Compound, Space group, Case, experimental value, Method, Remark, Result
Heusler CuAuZn2, -, -, volume 14.38 Å³/atom (diffraction), r²SCAN, -, cell volume per atom 14 Å^3/atom
La2Rh4Ga3, "Cmce, #64", -, -, r²SCAN, -, total magnetic moment per atom 0.0 Bohr magnetons per atom
Ag16Ga7Al8SbS32, "P1, #1", non-spin-polarized, -, r2SCANh, -, formation energy -0.8 eV per atom
CdAlAsTe, R3m, neutral Te vacancy, -, r2SCAN+rVV10, -, change in net magnetic moment per vacancy 0.00 μ_B
RhCu2, "P-3m1, #164", -, -, r²SCAN, -, shear modulus G 81 GPa; modulus of elasticity in tension 213 GPa
AlIr2O6, "P321, #150", -, -, r²SCAN, -, compression modulus 263 GPa
CaZr3O, "Cmcm, #63", -, -, "r2SCAN, for its lowest face", -, E_surf 0.95 J m-2; WF 3.12 eV
In4SnO8 (20-1), "C2/m, #12", -, -, r²SCAN, -, surface energy per unit area 0.8 J m-2
Ba3Ta4O12, "Im-3m, #229", -, -, HSE06, -, computed band gap 0.0 eV
Ca2V3O8, "C2/m, #12", -, -, HSE06, the magnetic order is undecided, total magnetic moment per atom 0.2 Bohr magnetons per atom
orthoenstatite MgSiO3, -, Pb atom occupying a Si lattice site (PbSi), -, "the study of a defect (r2SCAN, against HSE06's band edges, with one trapped carrier's self-interaction removed)", -, defect formation energy at mid-gap under the most favorable growth conditions 2.48 eV
Ag6HgSiSe6, "Pmn2_1, #31", -, -, r2SCAN+rVV10, -, cell volume per atom 23 Å^3/atom
PtSbI, "P4_2/mmc, #131", -, -, r2SCAN+rVV10, -, formation energy -0.4 eV per atom
V3GaC2, "P6_3/mmc, #194", interstitial S (S_i), -, r²SCAN, -, interstitial sulfur binding energy -2.91 eV; volume occupied by a single inserted S atom 19.0 Å³; change in total cell magnetisation on addition of one sulfur atom 0.00 μ_B
In28Ga3AlO48, "P-1, #2", -, -, r²SCAN, -, cell volume per atom 13 Å^3/atom
NiTeO4, "P2_1/c, #14", -, -, r2SCAN+U, -, cell volume per atom 11 Å^3/atom